First-principles data

As measured, FeB4 (orthorhombic Pnnm) has a bulk modulus of 252 GPa (300 K, single crystal X-ray diffraction in diamond anvil cell). DFT (r2SCAN) predicts that iron tetraboride (Immm) has a shear modulus of 220 GPa, a Young's modulus of 525 GPa, a Poisson ratio of 0.19, a density of 4.56 g/cm³, a hydrostatic bulk modulus of 275 GPa and a universal anisotropy index of 0.58.

DFT (r2SCAN) predicts that Hf2AsP (P63/mmc) has a shear modulus of 86.2 GPa, a Young's modulus of 216 GPa, a Poisson ratio of 0.25, a density of 10.3 g/cm³, a hydrostatic bulk modulus of 144 GPa and a universal anisotropy index of 0.69.

DFT (r2SCAN) gives La2MnIr4Ge3 (P-4m2) a shear modulus of 48.9 GPa, a Young's modulus of 133 GPa, a Poisson ratio of 0.36, a density of 11.7 g/cm³, a hydrostatic bulk modulus of 154 GPa and a universal anisotropy index of 0.25.

DFT (r2SCAN) gives TlNdMo2O8 (thallium neodymium molybdenum oxide) (P4/nnc) a shear modulus of 29.0 GPa, a Young's modulus of 73.5 GPa, a Poisson ratio of 0.27, a density of 5.86 g/cm³, a hydrostatic bulk modulus of 51.3 GPa and a universal anisotropy index of 0.38.